MnNi5 (space group P-62m) was studied in DFT (PBEsol), where its lattice constant a equals 4.284 Å, its lattice constant c equals 4.025 Å, its density equals 9.042 g/cm³, its mean distance to the nearest neighbour equals 2.454 Å, its shortest distance from Ni to its first shell of neighbours equals 2.445 Å and its longest distance from Ni to its first shell of neighbours equals 2.532 Å. Zr2V2C3 (space group C2/m) was studied in r2SCAN meta-GGA, where its calculated band gap equals 0.00 eV. CaPdGa (space group P21/c) was studied in HSE12s, where its volume equals 21.2 Å³ per atom. ZrNiSi3 (space group Cmmm) was studied in HSE06 hybrid DFT, where its volume equals 14.8 Å³ per atom. Within rVV10, C8H24Cl2CuN4O8 (space group P-1) is found to have an energy of formation of -0.21 eV per atom. Within B1WC, wurtzite GaP (+3% shear deformation between [1-100] and [0001]) is found to have a calculated smallest direct gap of 2.158 eV. As measured, GaP (P63mc) has a band gap of 2.19 eV (nanostructure, film, 10 K, photoluminescence excitation). RuPt2AgIr4 (space group R-3m) was studied in MACE-MPA-0 (machine-learned potential), where its energy of formation equals 0.49 eV per atom. delafossite ScCuO2 (space group R-3m) (+4.5% equibiaxial strain in (0001)) was studied in PBEsol+U (remark: doubtful), where its hole mass (harmonic mean over directions) equals 1.903 m_e. C10H4I2N4S4 (space group P21/c) was studied in HISS, where its calculated band gap equals 1.64 eV. CdZn2Se2Te (space group P3m1) was studied in TASK, where its calculated band gap equals 1.15 eV. Within M06, Ga2SeTe2 (space group Imm2) (uniaxial strain ε = +1.5% along [100]) is found to have a calculated band gap of 2.49 eV. Experiment gives unstrained Ga2SeTe2 (defect zincblende with ordered vacancy planes, F-43m) a band gap of 1.22 eV (optical transmission and reflectance). Within HSE06 hybrid DFT, BiScCl6 (space group R-3) is found to have an energy of formation of -1.61 eV per atom. Within DFT-LDA, 3R-NbS2 (space group R3m) (at 4 GPa) is found to have a volume of 16.9 Å³ per atom. CuGaSi2O6 (space group R3) was studied in BLYP, where its energy of formation equals -1.98 eV per atom. Ca2SSe (space group I-42d) was studied in PET-OMat-S (machine-learned potential), where its volume equals 33.5 Å³ per atom. GeAsSe (space group Pnna) (+4.5% strain along the [100] axis, no transverse cell relaxation) was studied in PET-MAD-S 1.6+D3(BJ) (machine-learned potential), where its energy relative to the unstrained cell equals 10.49 meV/atom and its uniaxial stress, positive in tension equals 2.873 GPa. Within rVV10, HfV2SnS8 (space group P2/m) (remark: without LO-TO splitting) is found to have a top optical phonon of 331 cm⁻¹. Within DFT-LDA, RbNiO6I (space group P312) (at 4.5 GPa) is found to have a mean electron mass of 1.80 electron masses. MgZnGa2Al2O8 (space group Imm2) (-0.5% biaxial strain in the (001) plane) was studied in DFT (PBEsol), where its median energy of the optical transitions equals 10.63 eV, its energy relative to the unstrained cell equals 0.534 meV/atom and its mean in-plane stress, positive in tension equals -1.255 GPa. TlOBr (space group Pmmn) (constrained to the TlOCl lattice) was studied in rev-vdW-DF2, where its shear modulus (Hill average) equals 16.29 GPa, its Young's modulus (Hill average) equals 44.50 GPa and its Poisson's ratio (Hill average) equals 0.366. Within AM05, Ti2SnN (space group P63/mmc) (+1% equibiaxial strain in (0001)) is found to have a calculated band gap of 0.00 eV. Within r2SCAN+D3(BJ), C7H5NS5 (space group P-1) is found to have a lattice constant a of 4.000 Å, a lattice constant b of 10.29 Å, a lattice constant c of 12.06 Å, a density of 1.772 g/cm³, a mean distance to the nearest neighbour of 1.340 Å and a shortest distance from S to its first shell of neighbours of 1.352 Å. C14N2H6SeO (space group P1) was studied in HSE06+D3(BJ), where its calculated smallest direct gap equals 2.512 eV. TiTaO4 (space group P2/c) was studied in HSE06 hybrid DFT (remark: doubtful), where its calculated band gap equals 1.59 eV. Within r2SCAN meta-GGA, PbHg2ZnTe4 (space group I-4) is found to have a hole mass (harmonic mean over directions) of 0.689 m_e. Within MACE-MPA-0 (machine-learned potential), Sc2TiPd (space group P4/mmm) is found to have an energy of formation of -0.37 eV per atom. CsCl-type CsBr (space group Pm-3m) (-0.8% biaxial strain in the (110) plane) was studied in r2SCAN meta-GGA, where its volume equals 40.0 Å³ per atom. Within HSE06+D3, ZrSe3 (space group P21/m) (+2.25% shear deformation between [010] and [100]) is found to have a calculated smallest direct gap of 1.276 eV, an energy relative to the unstrained cell of 1.031 meV/atom and a shear stress of 0.624 GPa. BeMg3S4 (space group P-43m) was studied in PET-MAD-S 1.6 (machine-learned potential), where its bulk modulus equals 67 GPa. La2Sc3LuO9 (space group P3m1) was studied in HSE06 hybrid DFT, where its density equals 6.177 g/cm³, its mean distance to the nearest neighbour equals 2.215 Å, its lattice constant a equals 3.623 Å, its lattice constant c equals 17.30 Å and its mean distance from the Sc site to its first shell of neighbours equals 2.251 Å. C24H18NPS (space group P-1) (at 1 GPa) was studied in DFT-LDA, where its calculated band gap equals 2.58 eV. Within LAK, La2Pt3ZnSn4 (space group P-4m2) (remark: doubtful: it includes the strain energy of another functional's geometry) is found to have an energy of formation of -0.82 eV per atom.